DFT results

## SrScFeO₄ [P2₁2₁2₁, no. 19]
PBE+U results
volume per atom: 14.7 Å3/atom

## WSiC2 [P3m1]
PET-OMat-S (machine-learned potential) results
lowest zone-center optical phonon frequency (negative if imaginary): 29.34 cm^-1

## chalcopyrite CuGaSe2 [I-42d], -0.8% biaxial strain in the (001) plane
SevenNet-0 (machine-learned potential) results
volume per atom: 22.5 Å3/atom
lab value: unstrained CuGaSe2 (I-42d): volume = 21.76 Å³/atom (293 K, diffraction)

## BaSiCS, sheet, at the lattice parameters of PbSiCS
DFT (PBEsol) results
remark: doubtful
ionization potential: 4.70 eV

## CoNiGe2Si2 [R-3m]
DFT (PBEsol) results
density of electronic states g(E) within roughly 0.2 eV on either side of the Fermi level: 0.207 states/eV per atom

## ZnB4Ge [Pmmm]
DFT (PBEsol) results
volume per atom: 9.5 Å3/atom

## LiAlNb₂O₆ [Pmm2, no. 25], at 4 GPa
DFT (r2SCAN) results
longest Li–neighbour distance in the first coordination sphere: 2.230 Å
ΔV/V: -3.362 %

## Zr₄Al₃C₆ [P6₃/mmc, no. 194], uniaxially strained by -3% along [0001]
AM05 results
density of electronic states g(E) within roughly 0.4 eV on either side of the Fermi level: 0.095 states/eV per atom

## PdNiSi₂ [Pmn2₁, no. 31]
DFT (r2SCAN) results
density of electronic states g(E) within roughly 0.2 eV on either side of the Fermi level: 0.275 states/eV per atom

## ZrHfCN [R3m]
LAK results
density of electronic states g(E) within roughly 0.2 eV on either side of the Fermi level: 0.230 states/eV per atom
Fermi-surface average of vF: 8.735 10⁵ m/s

## Mg₂ZnO₃ [P3̄m1, no. 164]
GW (G₀W₀@PBE) results
computed E_gap: 5.53 eV

## TiSn3S8 [R-3m]
DFT (PBEsol) results
mh* (harmonic average over directions): 0.800 m₀

## Ga₂NP [P6̄m2, no. 187], at the lattice parameters of Al₂NP
rev-vdW-DF2 results
average nearest-neighbor distance: 2.112 Å
average of the 3 shortest interatomic distances from the Ga site: 2.112 Å

## D022 hafnium trialuminide
RPBE results
volume per atom: 17.7 Å3/atom

## fluorite-type CoSi2 [Fm-3m], +1% uniaxial strain along [111]
SevenNet-0 (machine-learned potential) results
volume per atom: 12.9 Å3/atom
lab value: unstrained CoSi2 (Fm-3m): volume = 12.87 Å³/atom (diffraction)

## PtOS [P3m1]
vdW-DF results
volume per atom: 15.7 Å3/atom